Q: What does LDA give for CsKAg2O4 in #5 (remark: doubtful: it relaxed to a cell whose proportions differ from the given one's by over 8%)?
A: The compression modulus is 34 GPa.

Task: estimate the HSE06 result for K2NbRuO6 in #123.
Answer: maximum spin magnetic moment on a single atom 1.749 μ_B

Q: What does MACE-MPA-0 (machine-learned potential) give for AgCuMgSnTe4 in I-4?
A: The wavenumber of the lowest-lying optical phonon at the Brillouin zone centre (negative if imaginary) is 38.61 1/cm.

Task: estimate the PET-MAD-S 1.6 (machine-learned potential) result for TiSnS4 in #17.
Answer: compression modulus 15 GPa

Q: What does PBEsol give for Ta8Ni3C in P422?
A: The C33 is 404.9 GPa, the C44 is 122.8 GPa, the Voigt-Reuss-Hill Poisson ratio ν_VRH is 0.296, the longitudinal sound velocity vl (polycrystalline) is 5.067 km/s, the S-wave velocity of the polycrystalline material is 2.728 km/s and the Debye temperature from elastic constants is 371.0 K.

Task: estimate the PBEsol result for Rb2BiIO6 in #225 (remark: doubtful: two programs disagree under PBEsol).
Answer: enthalpy of formation -1.18 eV per atom

Task: estimate the r2SCAN result for KGaSnS4 in I-4 (-0.75% biaxial strain in the (001) plane) (remark: without LO-TO splitting).
Answer: highest phonon wavenumber at q = 0 (without LO–TO splitting) 370 1/cm

Task: estimate the r2SCAN+SOC result for MgHfAsP in #10.
Answer: enthalpy of formation -0.99 eV per atom

Task: estimate the PET-MAD-S 1.6 (machine-learned potential) result for K2NaIrH6 in Fm-3m.
Answer: shear modulus (VRH average) 19.61 GPa, E_Hill 48.83 GPa, C11 50.72 GPa, C12 22.55 GPa, C44 24.47 GPa and Voigt-Reuss-Hill Poisson ratio ν_VRH 0.245

Task: estimate the r2SCAN+D3(BJ)-ATM result for SrLaAg2Ga2 in #164.
Answer: volume 24.7 A^3/atom

Q: What does GFN1-xTB (tight binding) give for MnP-type NiSi in #62 (-1% [100] uniaxial strain) (remark: doubtful: it relaxed to a cell whose proportions differ from the given one's by over 8%)?
A: The volume is 13.9 A^3/atom.
In the lab, unstrained NiSi (Pnma) shows a volume of 12.09 Å³/atom (diffraction).

Task: estimate the PBEsol result for FePt3 in #123.
Answer: enthalpy of formation -0.20 eV per atom
In experiments on FePt3 (Pm-3m), the formation enthalpy is -82.78 kJ/mol (high-temperature direct synthesis calorimetry).

Task: estimate the MACE-MPA-0 (machine-learned potential) result for CoSb2 in #140 (remark: without LO-TO splitting).
Answer: highest phonon wavenumber at q = 0 (without LO–TO splitting) 147 1/cm

Task: estimate the HSE06 result for AsGaO2S in #99.
Answer: calculated Eg 1.75 eV

Q: What does LDA give for NiRhCu8 in #10?
A: The mean density of states in a window of roughly ±0.4 eV centred on EF is 0.563 states/eV per atom.

Task: estimate the r2SCAN result for AuSn2In in #119 (keeping the AuAg2In lattice) (remark: doubtful).
Answer: average Fermi velocity 13.02 10⁵ m/s